{"compound": "NaCl-type sodium bromide", "experiment": "volume 26.65 Å³/atom (305 K, diffraction)", "method": "DFT (PBE)", "V/N [Å³/atom]": 27.6}
{"compound": "platinum", "system": "-1.6% uniaxial strain along [110]", "experiment": "unstrained Pt (Fm-3m): volume 15.09 Å³/atom (diffraction)", "method": "r2SCAN meta-GGA", "V/N [Å³/atom]": 15.3}
{"compound": "zinc-blende ZnS", "space_group": "F-43m", "system": "-0.75% uniaxial strain along [111]", "experiment": "unstrained ZnS (F-43m): volume 19.84 Å³/atom (diffraction)", "method": "Stillinger-Weber (force field)", "V/N [Å³/atom]": 19.7}
{"compound": "zinc-blende cadmium monosulfide", "experiment": "volume 24.81 Å³/atom (diffraction)", "method": "MS2", "V/N [Å³/atom]": 25.3}
{"compound": "GaScN2", "space_group": "No. 156", "method": "rev-vdW-DF2", "V/N [Å³/atom]": 13.1}
{"compound": "D03 Ta3W", "space_group": "Fm-3m", "method": "DFT (PBEsol)", "V/N [Å³/atom]": 17.1}
{"compound": "AlGaN2", "space_group": "No. 156", "method": "PET-OMat-S (machine-learned potential)", "V/N [Å³/atom]": 11.2}
{"compound": "Zn2BeS3", "space_group": "No. 156", "method": "PET-OMat-S+D3(BJ) (machine-learned potential)", "V/N [Å³/atom]": 17.6}
{"compound": "C15 Ni2Ca", "method": "PET-OMat-S (machine-learned potential)", "V/N [Å³/atom]": 15.4}
{"compound": "cubic BAs", "space_group": "F-43m", "system": "+3% uniaxial strain along [111]", "experiment": "unstrained BAs (F-43m): volume 13.63 Å³/atom (diffraction)", "method": "GFN1-xTB (tight binding)", "V/N [Å³/atom]": 13.4}
{"compound": "CdMgTe2", "space_group": "No. 8", "method": "DFT (PBEsol)", "V/N [Å³/atom]": 33.8}
{"compound": "burnt lime", "experiment": "volume 13.92 Å³/atom (300 K, diffraction)", "method": "DFT-LDA", "V/N [Å³/atom]": 13.1}
{"compound": "delafossite RhCuO2", "space_group": "No. 166", "experiment": "volume 11.71 Å³/atom (diffraction)", "method": "DFT (PBEsol)", "V/N [Å³/atom]": 11.5}
{"compound": "Rh2LaGe2", "space_group": "No. 139", "method": "PET-MAD-S 1.6 (machine-learned potential)", "V/N [Å³/atom]": 18.7}
{"compound": "NaCl-type calcium monosulfide", "experiment": "volume 23.03 Å³/atom (diffraction)", "method": "DFT-LDA", "V/N [Å³/atom]": 21.5}
{"compound": "titanium orthosilicate", "space_group": "No. 216", "method": "LAK", "remark": "doubtful: the cell's symmetry or starting geometry may have kept it from a lower structure", "V/N [Å³/atom]": 20.7}
{"compound": "SnGeSSe", "space_group": "R3m", "method": "PET-OMat-S (machine-learned potential)", "V/N [Å³/atom]": 24.7}
{"compound": "germanium", "system": "at 3 GPa", "experiment": "Ge (Fd-3m) at ambient pressure: volume 22.63 Å³/atom (diffraction)", "method": "GFN1-xTB (tight binding)", "V/N [Å³/atom]": 23.5}
{"compound": "AuCd", "space_group": "P63/mmc", "experiment": "AuCd (Pm-3m): volume 18.30 Å³/atom (diffraction)", "method": "RPBE", "V/N [Å³/atom]": 23.2}
{"compound": "InAlP2", "space_group": "P3m1", "system": "-4.5% biaxial strain in the (0001) plane", "method": "SCAN", "V/N [Å³/atom]": 21.3}
{"compound": "B4P3N", "space_group": "No. 215", "method": "DFT-LDA", "V/N [Å³/atom]": 9.8}
{"compound": "hcp elemental lithium", "experiment": "volume 21.34 Å³/atom (78 K, diffraction)", "method": "PET-OMAD-S (machine-learned potential)", "V/N [Å³/atom]": 20.3}
{"compound": "A-type lanthanum sesquioxide", "experiment": "La2O3 (Ia-3): volume 18.62 Å³/atom (diffraction)", "method": "LAK", "V/N [Å³/atom]": 17.0}
{"compound": "TaZrC2", "space_group": "No. 123", "method": "DFT (PBEsol)", "V/N [Å³/atom]": 11.7}
{"compound": "BaLiSb", "space_group": "No. 194", "experiment": "volume 31.22 Å³/atom (293 K, diffraction)", "method": "DFT (PBEsol)", "V/N [Å³/atom]": 30.7}
{"compound": "zinc monoselenide", "space_group": "No. 194", "experiment": "ZnSe (F-43m): volume 22.76 Å³/atom (diffraction)", "method": "PET-OMat-S (machine-learned potential)", "V/N [Å³/atom]": 19.6}
{"compound": "cubic Laves phase Ir2Sr", "method": "r2SCAN meta-GGA", "V/N [Å³/atom]": 19.0}
{"compound": "A15 Mo3Ge", "space_group": "Pm-3n", "method": "DFT (PBEsol)", "V/N [Å³/atom]": 14.8}
{"compound": "InAg2Au", "space_group": "No. 164", "method": "PET-OMAD-S (machine-learned potential)", "V/N [Å³/atom]": 18.1}
{"compound": "In2Au", "space_group": "No. 225", "system": "+2% uniaxial strain along [110]", "experiment": "unstrained In2Au (Fm-3m): volume 22.91 Å³/atom (diffraction)", "method": "DFT (PBE)", "V/N [Å³/atom]": 25.1}
{"compound": "D022 TiAl3", "space_group": "I4/mmm", "method": "DFT (PBE)", "V/N [Å³/atom]": 15.9}
{"compound": "B2 CoAl", "space_group": "Pm-3m", "method": "DFT-LDA", "V/N [Å³/atom]": 11.0}